AlMg3Si8 in R-3m by r²SCAN => E_form 0.1 eV/atom
(100)-oriented PbSiZr2 surface in Pmn21, 6.0 Å film by GGA-PBE => surface energy per unit area 1.3 J m-2
In5As3Sb2 in R3m, (11-20) surface, 4.4 Å film by GGA-PBEsol => VBM depth below vacuum 5.0 eV
chalcopyrite As2MgSi in I-42d by GGA-PBEsol => maximum zone-centre vibrational frequency of the computational cell 389.2 cm-1
BeSe2Zn in P3m1 by GGA-PBE => a-axis length 3.849 Å, unit cell dimension c 6.374 Å, calculated density 4.718 g cm⁻³, average nearest-neighbor distance 2.309 Å, closest atom–atom distance 2.240 Å
SSeTe4Y4 in Imm2 by r²SCAN => a-axis length 4.531 Å, b lattice parameter 19.60 Å, unit cell dimension c 7.859 Å
FeB-type HfSi in Pnma by GGA-PBEsol => near-Fermi-level density of states (DOS, window half-width ≈ 0.4 eV) 0.281 states/eV per atom
CuLi2S2 in P-4m2, neutral copper antisite on the lithium site (site 1 of 2), under -1.5% of biaxial strain in the (001) plane (on the ordered crystal's own axes), 30-atom cell by GGA-PBE => average outward movement of the atoms coordinating the defect site -0.096 Å, largest displacement of a host atom 0.106 Å
CaCu5 in P6/mmm by PET-MAD-S 1.6 (machine-learned potential) => V/N 15 A^3/atom
I2LaO2Y in Imma, 2D slab, 1 layer by PBE+D3(BJ) => E_form -2.9 eV/atom
Al2ClP in Pmn21, 2D slab, 2 layers by r2SCAN+D3(BJ) => VBM depth below vacuum 6.3 eV
GeSSe5Sn2 in Cm, 2D slab, 1 layer by PBE+D3(BJ) => E_form -0.2 eV/atom
Bi2Mo3Zr3 in R32, neutral interstitial carbon atom, 32-atom cell by GGA-PBE => near-Fermi-level density of states (DOS, window half-width ≈ 0.4 eV) 0.675 states/eV per atom
FeNiB2 in Amm2, (010) surface, 4.4 Å film by CHGNet 0.3.0 (machine-learned potential) => surface energy per unit area 1.7 J m-2
(11-20)-oriented AsK2SbSn2 surface in P3m1, 4.3 Å film by PBE0@PBE => electron affinity 1.9 eV
AlGaI6O18 in P3 by SevenNet-l3i5 (machine-learned potential) => E_form -0.7 eV/atom
MoN2Ti in P3m1, neutral vacant molybdenum site (site 1 of 2), 32-atom cell by GGA-PBEsol => near-Fermi-level density of states (DOS, window half-width ≈ 0.4 eV) 0.460 states/eV per atom
Ge2IrNi3Si2 in Pm by GGA-PBE (remark: doubtful: it includes the strain energy of another functional's geometry) => E_form -0.4 eV/atom
Li2TaNbO6 in R3, neutral Li vacancy (site 1 of 2), 40-atom cell, from the pure elements by r²SCAN => E_form 5.6 eV
Sb4Se3Te3 in P1, neutral vacant antimony site (site 1 of 4), 30-atom cell by rSCAN => calculated largest energy gap near the Fermi level 0.264 eV, calculated HOMO-LUMO gap 0.000 eV; vs experimental value: undoped Sb2Se1.5Te1.5 (alloy): optical gap 0.09 eV (optical properties)
(001)-oriented Au3Cd2 surface in C2/m, 9.5 Å film by revPBE => work function 4.2 eV
Li2O6WZr in R3, vanadium-on-tungsten substitution, 1 in 4 by GGA-PBEsol => a-axis length 5.150 Å, unit cell dimension c 13.84 Å, average distance from the impurity site to the 6 nearest atoms 1.895 Å, relative change in mean atomic volume -0.756 %
(11-20)-oriented AsBr2Pb2Rb surface in P-6m2, 4.3 Å film by optB88-vdW => VBM depth below vacuum 4.2 eV
SnGeSi4 in Cm, (010) surface, 6.0 Å film, hydrogen-capped by WC => VBM depth below vacuum 4.8 eV
AlGaMgO4 in R3m by vdW-DF => calculated minimum direct band gap 3.174 eV
(11-20)-oriented AlGaSb2 surface in P3m1, 4.3 Å film by GGA-PBE (remark: doubtful: it includes the strain energy of another functional's geometry) => surface energy per unit area 0.4 J m-2
zinc-blende BP by GGA-PBEsol => V/N 12 A^3/atom; vs experimental value: volume 11.68 Å³/atom (diffraction)
(10-10)-oriented MgS surface in P63mc, 3.5 Å film by r2SCAN+rVV10 (remark: doubtful: it includes the strain energy of another functional's geometry) => surface energy per unit area 0.9 J m-2
N2OSiTi in Cc, neutral vacant silicon site, 30-atom cell by GGA-PBEsol => average outward movement of the atoms coordinating the defect site 0.307 Å, largest displacement of a host atom 1.033 Å
(11-20)-oriented Al3AsIn2Sb4 surface in R3m, 8.9 Å film by GGA-PBE => VBM depth below vacuum 4.8 eV
zinc-blende AlAs in F-43m, (110) surface, 22.3 Å film by PET-OMat-S (machine-learned potential) => surface energy per unit area 0.7 J m-2
Pb4TeSSe2 in P4mm, (110) surface, 15.4 Å film by GGA-PBEsol => surface energy per unit area 0.2 J m-2